We ran DFT-r2SCAN on Mn₂CoNi [I4̄m2] (remark: doubtful: it relaxed to a cell whose proportions differ from the given one's by over 8%) and found that its mean atomic volume is 12 Å3/atom.
When LaGd2Al3F18 [Immm] is calculated with DFT-PBEsol, the mass per unit volume is 3.636 g/cm3, the average nearest-neighbor distance is 1.864 Å, the a is 5.729 Å, the unit-cell edge length b is 8.112 Å, the lattice parameter c is 17.22 Å and the average nearest-neighbor distance around La (CN = 6) is 2.296 Å.
We ran DFT-HSE06 on the (100) surface of SrLa2Sn2 [P4/mbm] (13.5 Å film) (remark: doubtful: it includes the strain energy of another functional's geometry) and found that its γ_surf is 1.1 J/m2.
We ran DFT-r2SCAN on RbLiCrO4 [P31c] and found that its a is 5.364 Å and its lattice parameter c is 9.189 Å. In experiments on it, a = 5.402, c = 9.175 Å (single crystal, 293 K, single-crystal X-ray diffraction).
When the pyrite-type SiN₂ (110) surface (7.9-Å-thick slab) is calculated with WC, the E_vac − E_VBM is 5.4 eV.
We ran B1WC on Co_Ca in scheelite-type CaMoO₄ [I4₁/a] (10% Co-doped) and found that its theoretical maximum gap around the Fermi energy is 4.013 eV, its theoretical highest occupied to lowest unoccupied eigenvalue gap is 4.013 eV, its net spin magnetization integrated over the cell is 3 Bohr magnetons and its maximum local spin moment is 2.727 Bohr magnetons. As measured, undoped CaMoO4 (tetragonal scheelite, I41/a) has a band gap of 4.5 eV (single crystal, optical absorption).
When Sb_Bi in Mg₂YBiO₆ [R3] (1 in every 4 substituted) is calculated with r2SCAN+rVV10 (remark: doubtful: it includes the strain energy of another functional's geometry), the ΔE_sub is -2.4 eV.
When the Rh₄CoGa₅ (110) surface [P4/mmm] (8.4-Å-thick slab) is calculated with DFT-HSE06, the theoretical electronic band gap is 0.0 eV.
When the (001) surface of MnGa12 [Im-3] (11.2 Å film) is calculated with HSE12s, the DOS near EF (about ±0.2 eV) is 0.292 states/eV per atom, the spin polarization P close to the Fermi level is -5.10 % and the maximum local spin moment is 4.128 Bohr magnetons.
We ran DFT-PBEsol on Si_P (site 3 of 3) in In₇NP₆ [Cm] (1 in every 12 substituted) and found that its ΔE_sub is 1.7 eV.
When a neutral In vacancy (next to 1 N) in In5NP4 [I-4] (30-atom cell) is calculated with DFT-r2SCAN, the net spin magnetization integrated over the cell is 0.995 Bohr magnetons and the maximum local spin moment is 0.100 Bohr magnetons.
We ran DFT-r2SCAN on Cd substituting for Au in AuCuF6 [R-3] (1 in 4) and found that its a is 5.174 Å.